Q: What does PET-OMat-S (machine-learned potential) give for Co6ZnGaPb4 [P6/mmm] (remark: without LO-TO splitting)?
A: The highest phonon wavenumber at q = 0 (without LO–TO splitting) is 234 cm^-1.

Q: What does HSE06 give for Ti2N [R-3m] (under 8 GPa pressure) (remark: without LO-TO splitting)?
A: The highest phonon wavenumber at q = 0 (without LO–TO splitting) is 668 cm^-1.

Q: What does PBEsol give for Cd3Hg2S4Te [Imm2] (under 4 GPa pressure) (remark: without LO-TO splitting)?
A: The highest phonon wavenumber at q = 0 (without LO–TO splitting) is 301 cm^-1.

Task: estimate the PBEsol result for BeZn4S4Te [R3m] (remark: without LO-TO splitting).
Answer: highest phonon wavenumber at q = 0 (without LO–TO splitting) 587 cm^-1

Task: estimate the HISS result for ZrV4W [F-43m] (remark: without LO-TO splitting).
Answer: highest phonon wavenumber at q = 0 (without LO–TO splitting) 303 cm^-1

Q: What does r2SCAN give for MgCdSe2 [P-4m2] ((100) plane strained biaxially by -1.5%) (remark: without LO-TO splitting)?
A: The highest phonon wavenumber at q = 0 (without LO–TO splitting) is 315 cm^-1.

Task: estimate the r2SCAN result for MoS3 [Pbcn] (remark: doubtful; without LO-TO splitting).
Answer: highest phonon wavenumber at q = 0 (without LO–TO splitting) 563 cm^-1

Task: estimate the PBEsol result for Cr3Si-type Ti3Pt ((111) plane strained biaxially by +1%) (remark: without LO-TO splitting).
Answer: highest phonon wavenumber at q = 0 (without LO–TO splitting) 309 cm^-1

Task: estimate the HSE06 result for Y2Ga [I4/mmm] (remark: without LO-TO splitting).
Answer: highest phonon wavenumber at q = 0 (without LO–TO splitting) 155 cm^-1

Task: estimate the PBEsol result for CuNbO3 [C2/m] ((100) plane strained biaxially by +3%) (remark: without LO-TO splitting).
Answer: highest phonon wavenumber at q = 0 (without LO–TO splitting) 879 cm^-1

Q: What does HISS give for RbKLiP [P63mc] (remark: doubtful: it relaxed to a cell whose proportions differ from the given one's by over 8%; without LO-TO splitting)?
A: The highest phonon wavenumber at q = 0 (without LO–TO splitting) is 308 cm^-1.

Q: What does LDA give for Mg2H2O3 [P-3m1] (remark: without LO-TO splitting)?
A: The highest phonon wavenumber at q = 0 (without LO–TO splitting) is 3795 cm^-1.

Task: estimate the r²SCAN+D4 result for Rb2Cd2F4BrCl [I4mm] (remark: without LO-TO splitting).
Answer: highest phonon wavenumber at q = 0 (without LO–TO splitting) 430 cm^-1

Task: estimate the PBEsol result for BeZn3Se2Te2 [Pmm2] (remark: without LO-TO splitting).
Answer: highest phonon wavenumber at q = 0 (without LO–TO splitting) 477 cm^-1

Q: What does r2SCAN give for 2H-AgAlO2 (remark: without LO-TO splitting)?
A: The highest phonon wavenumber at q = 0 (without LO–TO splitting) is 807 cm^-1.
Experiment gives AgAlO2 (3-layer polytype, R-3m) a highest zone-centre phonon of 711 cm⁻¹ (powder, Raman).

Q: What does PBEsol give for AlZrZn2 [Amm2] (remark: without LO-TO splitting)?
A: The highest phonon wavenumber at q = 0 (without LO–TO splitting) is 256 cm^-1.